Simulation summary

LiVI3 in P63/mmc | DFT-HSE06 (remark: not the ground state) | volume 37 Å³ per atom
AlN in P4₂/mnm, no. 136 | DFT-PBEsol | volume 11 Å³ per atom; vs observed: AlN (P63mc): volume 10.43 Å³/atom (diffraction)
thortveitite-type Sc₂Ge₂O₇ | DFT (LDA) | volume 12 Å³ per atom
In2Al2PSb3 in P-4m2 | DFT-PBEsol | volume 29 Å³ per atom
thortveitite-type Lu₂Si₂O₇, at 4 GPa | DFT-HSE06 | volume 12 Å³ per atom; vs observed: Lu2Si2O7 (C2/m) at ambient pressure: volume 12.51 Å³/atom (293 K, diffraction)
AgCu₃Cs₄ in Pmm2, no. 25 | AM05 | volume 40 Å³ per atom
Al₂Ru in I4/mmm, no. 139 | PET-OMAD-S (machine-learned potential) | volume 14 Å³ per atom
stibnite (Sb₂S₃) | HSE06+D3(BJ) | volume 23 Å³ per atom; vs observed: volume 24.37 Å³/atom (diffraction)
Mo₄Ti in R-3m, no. 166 | DFT-PBEsol | volume 15 Å³ per atom
Cr₃Rb₃Se₂S₄ in P1, no. 1 | HISS | volume 23 Å³ per atom
zincblende BeS | DFT-r2SCAN | volume 14 Å³ per atom
chalcopyrite CdGeAs2 in I-42d, -1.5% uniaxial strain along [110] | DFT-r2SCAN | volume 25 Å³ per atom
NbRu3 in I4/mmm | DFT-r2SCAN | volume 15 Å³ per atom
Hg₄SSe₂Te in P2/m, no. 10 | DFT-r2SCAN | volume 24 Å³ per atom
double perovskite NbAlSr₂O₆, -1% biaxial strain in the (110) plane | MACE-MPA-0 (machine-learned potential) | volume 12 Å³ per atom
Al₅Cu₂Ru₃ in P2/m, no. 10 | MACE-MPA-0 (machine-learned potential) | volume 13 Å³ per atom
AlInP₂ in Pmm2, no. 25 | MS1 | volume 23 Å³ per atom
CuLa₃Ge₃ in Imm2, no. 44, -1% biaxial strain in the (001) plane | DFT-PBEsol | volume 24 Å³ per atom
AlNiFeTa in F-43m, no. 216 | DFT-PBEsol | volume 13 Å³ per atom
Mo₂PbBaO₈ in I-4, no. 82 | PET-OMat-S (machine-learned potential) | volume 16 Å³ per atom
BeCdGe₂Bi₄ in I-4, no. 82 | DFT-r2SCAN | volume 31 Å³ per atom
B3 ZnO | r2SCAN+D3(BJ) | volume 12 Å³ per atom; vs observed: ZnO (P63mc): volume 11.90 Å³/atom (293 K, diffraction)
CuScO₂ in P-42₁m, no. 113 | DFT-r2SCAN | volume 11 Å³ per atom; vs observed: CuScO2 (P63/mmc): volume 12.78 Å³/atom (200 K, diffraction)
SnRbAs in R3m, no. 160 | DFT-PBEsol | volume 33 Å³ per atom
rhombohedral Bi₂Se₃ in R-3m, no. 166, -1.5% uniaxial strain along [0001] | GFN1-xTB (tight binding) | volume 26 Å³ per atom; vs observed: unstrained Bi2Se3 (R-3m): volume 28.38 Å³/atom (diffraction)
SnSi₇ in P3m1, no. 156, -2.4% uniaxial strain along [1-100] | DFT-r2SCAN | volume 21 Å³ per atom
PdPtNi₂V₂ in Pmm2, no. 25, -0.5% biaxial strain in the (100) plane | WC | volume 13 Å³ per atom
Na2LaSbTe4 in P2/m | MS-B86bl | volume 34 Å³ per atom
CdPd₅ in Cmmm, no. 65 | DFT-HSE06 | volume 16 Å³ per atom
Bi₂Mg₂Ba in I4/mmm, no. 139 | PET-MAD-S 1.6 (machine-learned potential) | volume 33 Å³ per atom; vs observed: Bi2Mg2Ba (P-3m1): volume 33.63 Å³/atom (diffraction)
Cu₂GeSTe₂ in Cm, no. 8 | r2SCAN+D3(BJ)-ATM | volume 23 Å³ per atom
Zn₂AgCa in R3m, no. 160 | PET-MAD-S 1.6 (machine-learned potential) | volume 21 Å³ per atom